[GGA-PBEsol] CuAu-ordered Ga0.5Al0.5N (P-4m2, #115), under 4 GPa pressure: lowest optical phonon at the zone centre (negative if imaginary) = 252.2 cm⁻¹, mean lattice thermal conductivity at 300 K = 149.6 W/(m K), lattice thermal conductivity across the c axis at 300 K = 163.8 W/(m K), lattice thermal conductivity along the c axis at 300 K = 121.4 W/(m K), mean lattice thermal conductivity at 300 K with a single isotope of each element = 161.2 W/(m K)
[SevenNet-l3i5 (machine-learned potential)] Au4MnZr (C2/m, #12) (remark: without LO-TO splitting): highest zone-center phonon frequency = 179 cm-1
[r2SCAN+D3(BJ)] rhombohedral Bi2Te3 (R-3m): lowest optical phonon at the zone centre (negative if imaginary) = 38.56 cm⁻¹
[HSE] Ir2MnRuV2 (I4mm, #107) (remark: doubtful): volume = 14.0 Å³/atom
[vdW-DF-cx] B3GaN2P2 (Imm2, #44) (remark: doubtful: it includes the strain energy of another functional's geometry): formation energy = -0.15 eV/atom
[GGA-PBEsol] Ag2KO4Rb (Amm2, #38) (remark: without LO-TO splitting): highest zone-center phonon frequency = 590 cm-1
[HSE] AuPt2Zn (I-4m2, #119), under biaxial strain of -3% in the (001) plane (remark: without LO-TO splitting): highest zone-center phonon frequency = 177 cm-1
[GGA-PBEsol] NaNbSe2 (P63/mmc, #194): lattice constant a = 3.517 Å, lattice constant c = 14.92 Å, density = 5.692 g/cm³, mean distance to the nearest neighbour = 2.684 Å; vs experiment: a = 3.476, c = 15.366 Å (diffraction)
[PET-MAD-S 1.6 (machine-learned potential)] In2Al2NAs3 (P3m1), on the lattice of In2Al2NP3 (remark: without LO-TO splitting): highest zone-center phonon frequency = 567 cm-1
[r²SCAN] AlCd4GaPd2 (P-6m2, #187): volume = 18.4 Å³/atom
[evGW@r2SCAN] C4MgN4PbS4 (I-4, #82): theoretical smallest direct gap = 4.380 eV
[HLE17] Ga4HgP4S (R3m, #160): theoretical smallest direct gap = 1.635 eV
[r2SCAN+D3(BJ)] Be4SeS3 (I4mm): hole mass (harmonic mean over directions) = 2.224 m_e, highest zone-centre vibration of the computed cell = 692.6 cm⁻¹, energy of mixing from BeSe and BeS in the P4/nmm structure = 3.396 meV/atom
[GGA-PBEsol] PbCd2Te3 (Imm2): lowest optical phonon at the zone centre (negative if imaginary) = 18.41 cm⁻¹, mean electronic relative permittivity = 8.948, long-wavelength refractive index (mean over directions) = 2.991
[TPSS] HfSn2GeO8 (C2/m): mean electron effective mass = 0.28 m_e
[r2SCAN+SOC] BaGa4Ge3 (P4/mmm): density of states within about 0.2 eV of the Fermi level = 0.299 states/eV per atom